Calculated properties

- Hf2CSi in Pmmn, at 6 GPa: PBEsol density of states within about 0.2 eV of the Fermi level 0.242 states/eV per atom
- EuRh4B in P6/mmm: PBE+U volume 15.8 Å³/atom
- Ga4N3Cl3, 2D sheet, -2% uniaxial strain along the shortest lattice vector: LDA mean electron mass 0.39 m_e
- Sn4SSe2Te in Pmm2, on the lattice of Pb4SSe2Te: WC theoretical band gap 0.00 eV
- Ru2Ge3 in I4/mmm: LDA (remark: doubtful: it includes the strain energy of another functional's geometry) energy of formation -0.05 eV/atom
- AgTlI2 in P4/mmm: MACE-MPA-0 (machine-learned potential) volume 33.2 Å³/atom; vs measured: AgTlI2 (I4/mcm): volume 33.30 Å³/atom (diffraction)
- MgScGaO4 in R3m: PBEsol static permittivity 15.1
- TaWC in P3m1: PET-OMat-S (machine-learned potential) (remark: without LO-TO splitting) top optical phonon 651 cm-1
- orthorhombic tridymite (silica) in C2221, +3% biaxial (100) strain at constant perpendicular cell length: BKS (force field) energy relative to the unstrained cell 8.529 meV/atom, mean in-plane stress, positive in tension 3.060 GPa
- TiRuPtSi2 in I-4m2, in the ZrRuPtSi2 lattice: PBE resistivity times mean free path, ρλ (along c) 9.314 10⁻¹⁶ Ω m²
- ScIn2GaO6 in R3: SevenNet-0+D3(BJ) (machine-learned potential) volume 11.9 Å³/atom
- Re3Pd5 in Pmm2: MACE-MPA-0 (machine-learned potential) lowest optical phonon at the zone centre (negative if imaginary) 58.33 cm⁻¹
- WRh3 in P63/mmc, -2% biaxial strain in the (0001) plane: SevenNet-l3i5 (machine-learned potential) volume 14.2 Å³/atom; vs measured: unstrained WRh3 (P63/mmc): volume 14.00 Å³/atom (diffraction)
- Ga4PAs2Sb in Pmm2: MACE-MPA-0 (machine-learned potential) shear modulus (Hill average) 32.87 GPa, Young's modulus (Hill average) 83.69 GPa, Poisson's ratio (Hill average) 0.273, Vickers hardness (empirical estimate) 4.963 GPa, longitudinal speed of sound in a polycrystal 4.604 km/s, transverse speed of sound in a polycrystal 2.573 km/s
- hexagonal cadmium telluride: HSE06 theoretical smallest direct gap 1.169 eV; vs measured: CdTe (P63mc): band gap 1.47 eV (film, UV-Vis absorption)
- VO2 in I4/mmm, +1% biaxial strain in the (100) plane: r2SCAN net moment 0.33 μB/atom
- Co3PdFe2 in P3m1: PBEsol density of states within about 0.2 eV of the Fermi level 1.001 states/eV per atom, spin polarisation near the Fermi level -64.66 %, largest spin moment on one atom 2.580 μB
- beta-Zn2V2O7 in C2/m, +2% biaxial strain in the (010) plane: PBE+U mean electron mass 1.33 m_e
- SnGe3Te4 in C2/m: PBEsol volume 26.9 Å³/atom
- rhombohedral germanium selenide: LDA theoretical smallest direct gap 0.284 eV; vs measured: GeSe (Pnma): smallest direct gap 1.15 eV (single crystal, room-temperature absorption)
- LiBSe2 in P3m1, (0001) biaxial strain, ε = -1.5%: revPBE+D3(BJ) energy relative to the unstrained cell 3.828 meV/atom, mean in-plane stress, positive in tension -2.418 GPa
- RuCo in Pm, -0.75% biaxial strain in the (001) plane: PBEsol density of states within about 0.2 eV of the Fermi level 1.327 states/eV per atom, spin polarisation near the Fermi level -8.34 %, largest spin moment on one atom 1.388 μB, energy relative to the unstrained cell 2.752 meV/atom, mean in-plane stress, positive in tension -5.035 GPa
- Sc3InN4 in R-3m: PBE theoretical smallest direct gap 1.664 eV
- TiNbN2 in P4/mmm: PBEsol volume 9.9 Å³/atom